Computed values

When Rh11PdNi2B6 in Cm is calculated with PBE, the formation energy from the elements is -0.2 eV atom⁻¹. When indium monosulfide in C2/m ((001)-plane biaxial strain: -0.5%) is calculated with PBE+D3(BJ) (remark: without LO-TO splitting), the top zone-centre optical mode is 292 1/cm. In experiments on unstrained InS (Pnnm), the highest zone-centre phonon is 317.6 cm⁻¹ (single crystal, 300 K, Raman scattering). We ran PBE on D022 MoAl3 (remark: without LO-TO splitting) and found that its top zone-centre optical mode is 368 1/cm. When ZrVN2 in P-3m1 ((0001)-plane biaxial strain: -4.5%) is calculated with PBEsol, the lowest ω_opt(Γ) (< 0 if imaginary) is 198.8 1/cm. When PdNi7 in Pmmm ((001)-plane biaxial strain: +1.5%) is calculated with PBE, the V/N is 12 Å³ per atom. We ran r2SCAN on MoP in P-6m2 (+2.4% biaxial strain in the (0001) plane) and found that its density of states within about 0.2 eV of the Fermi energy is 0.424 states/eV per atom and its ⟨v_F⟩ is 5.833 10⁵ m/s. We ran PBEsol on Al8P3As5 in R3m (-1% biaxial strain in the (0001) plane) and found that its average electron effective mass is 0.32 m_0. We ran PET-OMAD-S (machine-learned potential) on Sr2HfTiO6 in P4/mmm (+4.5% biaxial strain in the (110) plane, other dimensions held) and found that its strain energy E_s is 59.16 meV atom⁻¹ and its average in-plane stress (σ_xx + σ_yy)/2 (tensile > 0) is 14.72 GPa. We ran r2SCAN on L12 LaPd3 and found that its ⟨v_F⟩ is 7.803 10⁵ m/s. When TlCaF3 in Pm-3m is calculated with r2SCAN, the VRH shear modulus G is 26.85 GPa, the E_Hill is 69.94 GPa, the stiffness matrix element C11 is 125.1 GPa, the stiffness matrix element C12 is 25.92 GPa and the stiffness matrix element C44 is 17.36 GPa. We ran r2SCAN on m-hafnium oxide and found that its smallest first-neighbour distance of oxygen is 2.034 Å and its maximum distance from O to its first-shell neighbors is 2.237 Å. When Cu2CdSnO4 in P-3m1 (+0.8% biaxial strain in the (11-20) plane) is calculated with MACE-MPA-0 (machine-learned potential), the strain energy E_s is 1.123 meV atom⁻¹ and the average in-plane stress (σ_xx + σ_yy)/2 (tensile > 0) is 1.489 GPa.